Task: estimate the r2SCAN meta-GGA result for LaRuZn₁₁ intermetallic in No. 12.
Answer: calculated E_gap 0.00 eV

Q: What does HSE06 hybrid DFT give for the beryllium phosphide BeP₂ in No. 14?
A: The calculated E_gap is 1.72 eV.

Task: estimate the HSE06 hybrid DFT result for Sr₂ZnO₆H₆ in No. 14.
Answer: calculated E_gap 5.46 eV

Task: estimate the HSE06 hybrid DFT result for Yb₃Li₄Ge₂N₆ in No. 12.
Answer: calculated E_gap 1.65 eV

Q: What does HSE06 hybrid DFT give for In₂Ra₃O₅Br₂ in No. 139?
A: The calculated E_gap is 2.38 eV.

Q: What does HSE06 hybrid DFT give for K₂Rb₃TeO₆ in No. 12?
A: The calculated E_gap is 0.66 eV.

Q: What does HSE06 hybrid DFT give for MgRb₂GeCl₆ in No. 225?
A: The calculated E_gap is 4.00 eV.

Task: estimate the r2SCAN meta-GGA result for Y₁₂Co₆Pb intermetallic in No. 204.
Answer: calculated E_gap 0.00 eV

Task: estimate the HSE06 hybrid DFT result for the radium cadmium tungsten oxide Ra₂CdWO₆ in No. 225.
Answer: calculated E_gap 4.58 eV

Q: What does HSE06 hybrid DFT give for La₆SbAs₂P₃ in No. 12?
A: The calculated E_gap is 0.00 eV.

Task: estimate the HSE06 hybrid DFT result for FeAlO₅P in No. 14.
Answer: calculated E_gap 3.94 eV

Q: What does HSE06 hybrid DFT give for NaC₂N₃ in No. 14?
A: The calculated E_gap is 4.79 eV.

Q: What does r2SCAN meta-GGA give for BaSrLaBiO6 in P222?
A: The calculated E_gap is 2.67 eV.

Q: What does r²SCAN+rVV10 give for Ca9Sb3N2 in P-3m1?
A: The calculated E_gap is 0.00 eV.

Q: What does HSE06 hybrid DFT give for the silver mercury indium telluride AgHg₂InTe₄ in No. 121?
A: The calculated E_gap is 0.48 eV.

Q: What does r2SCAN meta-GGA give for Ti5Fe4Ir in P4/mmm?
A: The calculated E_gap is 0.00 eV.

Q: What does HSE06 hybrid DFT give for Co₆OF₁₁ in No. 5?
A: The calculated E_gap is 2.62 eV.

Q: What does GW (G0W0@r²SCAN) give for the bismuth scandium telluride BiScTe₃ in No. 160?
A: The calculated E_gap is 1.45 eV.

Q: What does r2SCAN meta-GGA give for BaAuZn2Al in Imm2?
A: The calculated E_gap is 0.00 eV.

Task: estimate the HSE06 hybrid DFT result for the rubidium chromium selenide RbCrSe₂ in No. 166.
Answer: calculated E_gap 1.65 eV

Q: What does HSE06 hybrid DFT give for the barium hafnium nitride BaHfN₂ in No. 122?
A: The calculated E_gap is 3.11 eV.
Experiment gives BaHfN2 (P4/nmm) a band gap of 2.17 eV (polycrystal, optical absorption edge).

Task: estimate the HSE06 hybrid DFT result for the sodium bismuth indium sulfide Na₄BiIn₃S₈ in No. 166.
Answer: calculated E_gap 2.03 eV

Task: estimate the HSE06 hybrid DFT result for C12H14O10 in P-1.
Answer: calculated E_gap 4.17 eV

Q: What does HSE06 hybrid DFT give for the sodium thallium ruthenium chloride Na₂TlRuCl₈ in No. 10?
A: The calculated E_gap is 1.89 eV.

Q: What does HSE06 hybrid DFT give for Mg2VO2(BO3) in Pbam?
A: The calculated E_gap is 2.76 eV.

Q: What does HSE06 hybrid DFT give for the strontium calcium indium antimonide Sr₂CaIn₂Sb₄ in No. 12?
A: The calculated E_gap is 0.00 eV.

Task: estimate the r2SCAN meta-GGA result for ScAgGa₄ intermetallic in No. 71.
Answer: calculated E_gap 0.00 eV

Q: What does r2SCAN meta-GGA give for Y₄Ni₃Pt intermetallic in No. 6?
A: The calculated E_gap is 0.00 eV.

Q: What does HSE06 hybrid DFT give for FeCdTeO₆ in No. 102?
A: The calculated E_gap is 0.54 eV.

Q: What does HSE06 hybrid DFT give for the sodium manganese aluminum fluoride NaMnAlF₆ in No. 163?
A: The calculated E_gap is 6.47 eV.

Q: What does r²SCAN+rVV10 give for C17H10ClF4N3 in P-1?
A: The calculated E_gap is 3.01 eV.

Q: What does HSE06 hybrid DFT give for Rb2SnSeS2 in C2/m?
A: The calculated E_gap is 3.02 eV.